{"formula": "tetragonal MnZn3Te4", "sg": "P-42m, tetragonal", "case": "(110) plane strained biaxially by +1.6%, remaining dimensions unchanged", "xc": "DFT (PBEsol)", "total magnetic moment per atom [μ_B/atom]": 0.00}
{"formula": "tetragonal Rb2RuClBr5", "sg": "I4mm, tetragonal", "xc": "mBEEF", "remark": "doubtful: the cell isn't fully relaxed", "total magnetic moment per atom [μ_B/atom]": 0.22}
{"formula": "MnCu2Ga", "sg": "Fm-3m", "xc": "hybrid DFT (HSE06)", "total magnetic moment per atom [μ_B/atom]": 1.07}
{"formula": "cubic CaMnCr4Se8", "sg": "F-43m, cubic", "xc": "DFT (PBEsol)", "total magnetic moment per atom [μ_B/atom]": 1.21}
{"formula": "triclinic CuC2N2O2", "sg": "P-1, triclinic", "xc": "DFT (PBEsol)", "remark": "not the ground state", "total magnetic moment per atom [μ_B/atom]": 0.14}
{"formula": "rhombohedral CaCoF6", "sg": "R-3m, rhombohedral", "case": "lattice parameters set to BaCoF6 values", "xc": "WC", "total magnetic moment per atom [μ_B/atom]": 0.12}
{"formula": "rhombohedral AlFeB2O6", "sg": "R-3, rhombohedral", "xc": "PBEsol+SOC", "remark": "not the ground state", "total magnetic moment per atom [μ_B/atom]": 0.50}
{"formula": "tetragonal AgMnCdAlO4", "sg": "I-4, tetragonal", "xc": "DFT (PBEsol)", "total magnetic moment per atom [μ_B/atom]": 0.61}
{"formula": "tetragonal Li3UO4", "sg": "I4/mmm, tetragonal", "case": "+1% strain applied along the [100] axis", "xc": "OFR2", "total magnetic moment per atom [μ_B/atom]": 0.12}
{"formula": "cubic MnIrCoGe", "sg": "F-43m, cubic", "case": "at a pressure of 3 GPa", "xc": "DFT (r2SCAN)", "total magnetic moment per atom [μ_B/atom]": 1.25}
{"formula": "cubic BaFeO3", "sg": "Pm-3m", "case": "at 6 GPa", "xc": "OFR2", "total magnetic moment per atom [μ_B/atom]": 0.70, "lab value": "BaFeO3 (cubic perovskite, Pm-3m) at ambient pressure: saturation moment per atom = 0.7 μB (powder, in a saturating field, magnetisation)"}
{"formula": "trigonal CrMoSi4C6", "sg": "P3m1, trigonal", "xc": "r²SCAN+SOC", "total magnetic moment per atom [μ_B/atom]": 0.17}
{"formula": "tetragonal PdNi2Ga", "sg": "P4/mmm, tetragonal", "case": "(110) plane strained biaxially by +1.6%, remaining dimensions unchanged", "xc": "hybrid DFT (HSE06)", "remark": "doubtful: it relaxed to a cell whose proportions differ from the given one's by over 8%", "total magnetic moment per atom [μ_B/atom]": 0.35}
{"formula": "tetragonal Ta2V2WFe", "sg": "P4mm, tetragonal", "xc": "r²SCAN+rVV10", "remark": "doubtful", "total magnetic moment per atom [μ_B/atom]": 0.01}
{"formula": "FePt2Ni", "sg": "P4/mmm", "xc": "hybrid DFT (HSE06)", "total magnetic moment per atom [μ_B/atom]": 1.41}
{"formula": "monoclinic vanadium tetrafluoride", "sg": "P21/c, monoclinic", "xc": "rVV10", "total magnetic moment per atom [μ_B/atom]": 0.20}
{"formula": "tetragonal FeNi3", "sg": "I4/mmm, tetragonal", "xc": "DFT (PBEsol)", "total magnetic moment per atom [μ_B/atom]": 1.12, "lab value": "FeNi3 (Cu3Au type, Pm-3m): saturation moment per atom = 1.2 μB (ordered, approximate)"}
{"formula": "triclinic TiAgF6", "sg": "P-1, triclinic", "case": "(001) plane strained biaxially by +1.5%, remaining dimensions unchanged", "xc": "DFT (r2SCAN)", "total magnetic moment per atom [μ_B/atom]": 0.12}
{"formula": "orthorhombic Rb2VCl3F", "sg": "Immm, orthorhombic", "xc": "r²SCAN+D3(BJ)", "remark": "not the ground state", "total magnetic moment per atom [μ_B/atom]": 0.43}
{"formula": "VPb2I6", "sg": "C2/m", "xc": "PBEsol+SOC", "total magnetic moment per atom [μ_B/atom]": 0.33}
{"formula": "tetragonal FeNi2CuN", "sg": "P4/mmm, tetragonal", "xc": "hybrid DFT (HSE06)", "total magnetic moment per atom [μ_B/atom]": 0.83}
{"formula": "Cs2NiBr5", "sg": "I4mm", "xc": "DFT (r2SCAN)", "total magnetic moment per atom [μ_B/atom]": 0.12}
{"formula": "tetragonal WRu2Ni", "sg": "I4/mmm, tetragonal", "case": "lattice parameters set to WCo2Ni values", "xc": "DFT (r2SCAN)", "total magnetic moment per atom [μ_B/atom]": 0.00}
{"formula": "cubic TiFe2Ga", "sg": "Fm-3m, cubic", "xc": "DFT (PBEsol)", "total magnetic moment per atom [μ_B/atom]": 0.22}
{"formula": "tetragonal ZrVBi", "sg": "I4/mmm, tetragonal", "xc": "DFT (r2SCAN)", "total magnetic moment per atom [μ_B/atom]": 0.25}
{"formula": "monoclinic TiMoS3Se", "sg": "Cm, monoclinic", "case": "lattice parameters set to TiZrS3Se values", "xc": "rVV10", "total magnetic moment per atom [μ_B/atom]": 0.33}
{"formula": "monoclinic molybdenum tribromide", "sg": "C2/m, monoclinic", "case": "lattice parameters set to MoCl3 values", "xc": "rVV10", "total magnetic moment per atom [μ_B/atom]": 0.00}
{"formula": "cubic CrIr3", "sg": "Pm-3m, cubic", "case": "(110) plane strained biaxially by +1.5%, remaining dimensions unchanged", "xc": "DFT (PBEsol)", "total magnetic moment per atom [μ_B/atom]": 0.30}
{"formula": "hexagonal ErPdSn", "sg": "P-62m, hexagonal", "xc": "DFT (r2SCAN)", "total magnetic moment per atom [μ_B/atom]": 0.96}
{"formula": "hexagonal CrSnO2", "sg": "P63/mmc, hexagonal", "xc": "HISS", "total magnetic moment per atom [μ_B/atom]": 0.74}
{"formula": "cubic VPt3", "sg": "Pm-3m, cubic", "case": "-1.5% strain applied along the [001] axis", "xc": "HISS", "total magnetic moment per atom [μ_B/atom]": 0.32, "lab value": "unstrained VPt3 (Cu3Au type, Pm-3m): saturation moment per atom = 0.0253 μB (atomically ordered)"}
{"formula": "monoclinic sodium nickel oxide", "sg": "P21/c, monoclinic", "xc": "r²SCAN+rVV10", "total magnetic moment per atom [μ_B/atom]": 0.25}